Simulation summary

With r2SCAN+rVV10, we obtain for LaMnSbO (P4/nmm) an average volume per atom of 21.3 Å³ per atom.
Measurements on Dy2O3 (Ia-3) find a volume of 15.01 Å³/atom (diffraction). Calculations on monoclinic Dy2O3 (C2/m) with r²SCAN yield an average volume per atom of 13.7 Å³ per atom.
In experiments on Gd2OS2 (P21/c), the volume is 19.89 Å³/atom (293 K, diffraction). Calculations on Gd2OS2 (Pnma) with r²SCAN yield an average volume per atom of 20.6 Å³ per atom.
With r2SCAN+U, we obtain for titanium tin oxide (TiSnO4) (Cmmm) an average volume per atom of 11.3 Å³ per atom.
Calculations on intermetallic Rh7Ga (Fm-3m) with r²SCAN yield an average volume per atom of 13.7 Å³ per atom.
Calculations on titanium niobium carbide (Ti2NbC3) (Pnma) with GGA-PBEsol yield an average volume per atom of 10.3 Å³ per atom.
Calculations on La5Pb2As (Pbam) (no spin) with r2SCAN+rVV10 yield an average volume per atom of 33.2 Å³ per atom.
Calculations on intermetallic YRh16Pt7 (Cm) with r²SCAN yield an average volume per atom of 14.6 Å³ per atom.
Calculations on lithium nickel fluoride (LiNi2F5) (Cmcm) with r²SCAN yield an average volume per atom of 11.7 Å³ per atom.
With r²SCAN, we obtain for Cs16BrF15 (Fm-3m) an average volume per atom of 25.4 Å³ per atom.
With r2SCAN+rVV10, we obtain for magnesium cadmium selenide (Mg4CdSe5) (R3m) an average volume per atom of 26.5 Å³ per atom.
Calculations on Y2InSe (P63/mmc) with r2SCAN+rVV10 yield an average volume per atom of 26.6 Å³ per atom.
With r2SCAN+rVV10, we obtain for intermetallic CaMg2Pt (Cmcm) an average volume per atom of 22.4 Å³ per atom.
Calculations on Zr3Ta3N (Fd-3m) with LDA yield an average volume per atom of 17.0 Å³ per atom.
Calculations on Ho8Cu8AuPb7 (Fmm2) with r²SCAN yield an average volume per atom of 21.8 Å³ per atom.
With r²SCAN, we obtain for intermetallic ScMnPt2 (Pmmm) an average volume per atom of 16.3 Å³ per atom.